compound; symmetry; system; method; average volume per atom [Å³ per atom]; lab value
La2RhGe; Amm2; -; rMS-RPBEl; 25.3; -
orthorhombic GeO₂ (germanium dioxide); No. 33; -; r2SCAN; 15.4; GeO2 (P42/mnm): volume = 9.21 Å³/atom (diffraction)
NbW2S4Te2; Cm; at 1.5 GPa; r2SCAN+D3(BJ); 20.2; -
Co4AlIn2Ge; Pmmm; +4.5% biaxial strain in the (001) plane; r2SCAN; 14.2; -
rhombohedral Ga₃AlAs₂Sb₂; No. 160; -; r2SCAN; 25.9; -
tetragonal Ba₂GeO₄ (barium orthogermanate); No. 139; uniaxial strain ∥ [001]: -1%; HISS; 14.5; -
cubic TiIr₇; No. 225; +1% isotropic strain within the (001) plane; HSE06; 14.2; -
orthorhombic RuPt; No. 51; -; PBEsol; 14.2; -
orthorhombic CS₂ (carbon disulfide); No. 64; -; rVV10; 24.8; -
rhombohedral Pb₂GeSi₇; No. 160; -; PBEsol; 23.6; -
tetragonal Ga₂AlP₂Sb; No. 119; under 4.5 GPa; PET-OMat-S (machine-learned potential); 22.2; -
Ca2OsO6; P-3; -; optB86b-vdW; 11.6; -
rhombohedral Ti₂CuAl₃; No. 166; +0.75% isotropic strain within the (112̄0) plane; PBEsol; 15.0; -
orthorhombic InGaBAs₃; No. 44; -; PET-MAD-S 1.6 (machine-learned potential); 21.1; -
K2Li3I5; C2/m; -; r2SCAN+D3(BJ); 33.6; -
CdZnSe2; P63mc; -; Stillinger-Weber (force field); 25.1; -
orthorhombic CaMg₂S₃; No. 71; -; PBEsol; 19.1; -
hexagonal MoRu₂Ni; No. 187; under 6 GPa; WC; 13.0; -
trigonal K₂SnF₆ (potassium hexafluorostannate); No. 162; -; PBEsol; 17.8; -
InGaAl2N4; R3m; -; r2SCAN; 11.9; -
monoclinic BaNb₂O₆ (barium metaniobate); No. 12; -; optB88-vdW; 15.8; BaNb2O6 (P21/c): volume = 13.86 Å³/atom (diffraction)
monoclinic ZrTaIr₂; No. 6; -; HSE06; 17.1; -
orthorhombic MgRuGa; No. 63; -; HSE06; 15.7; -
Na2BaSnCl6; R3; -; PET-OMAD-S (machine-learned potential); 28.6; -
trigonal In₂AlP₂As; No. 156; -4.5% isotropic strain within the (0001) plane; r2SCAN; 23.1; -
cubic Cs₂KRuH₆; No. 225; -; MACE-MPA-0 (machine-learned potential); 17.0; -
orthorhombic K₂Li₂HfTe₄; No. 21; -; optB88-vdW; 33.6; -
CaMgAsCl; R-3m; -; HSE06+D3; 24.8; -
triclinic H₂InBr₅; No. 1; -; rVV10; 27.6; -
orthorhombic GaIn₃Sb₃As; No. 25; -; LDA; 30.5; -
trigonal Sr₃Ag₂Mg₂P₄; No. 164; -1% isotropic strain within the (101̄0) plane; PBEsol; 22.3; -
tetragonal Ga₂At₃; No. 141; +1.5% isotropic strain within the (110) plane; PET-MAD-S 1.6 (machine-learned potential); 38.1; -